1. high-pressure rhombohedral potassium chlorate: HSE06 hybrid DFT calculated E_gap 6.75 eV [experiment: KClO3 (P21/m): band gap 8.0 eV (reflection and photoemission yield spectra)]